Computed values

According to GGA-PBE, a film, in (11-20) orientation, of ScInN2 (thickness ~7 Å, Ga replacing the outermost Sc atoms) has a calculated bandgap energy of 1.29 eV.

At the HSE06@PBE level, CaGaGeH (#156) shows a calculated bandgap energy of 0.91 eV.

According to HSE06@PBE, a (1 1 0) slab of zincblende GaP (15.6-Å-thick slab) has a calculated bandgap energy of 1.83 eV. As measured, bulk GaP (F-43m) has a band gap of 2.2 eV (surface-barrier photoresponse).

According to GGA-PBE, the (110) surface of CuAl (P4/mmm) (6.2 Å film) has a calculated bandgap energy of 0.00 eV. Experiment gives bulk CuAl (C2/m) a band gap of 0 eV (metallic, no gap).

At the r²SCAN level, Cs4SnGeI12 (R-3m) (remark: doubtful: the gap is so narrow that the bands may be crossed or inverted) shows a calculated bandgap energy of 0.10 eV.

At the PBE+D3(BJ) level, pilsenite (Bi4Te3) shows a calculated bandgap energy of 0.00 eV.

According to HSE06@PBE, a 2D form of CdI2-type HfSe2 (3 ML) has a calculated bandgap energy of 1.15 eV. As measured, bulk HfSe2 (P-3m1) has a band gap of 1.1 eV.

According to PBE+D3(BJ), a (0 0 1) slab of rocksalt SrS (#225) (9.0-Å-thick slab) has a calculated bandgap energy of 2.94 eV. Measurements on bulk SrS (Fm-3m) find a band gap of 4.1 eV.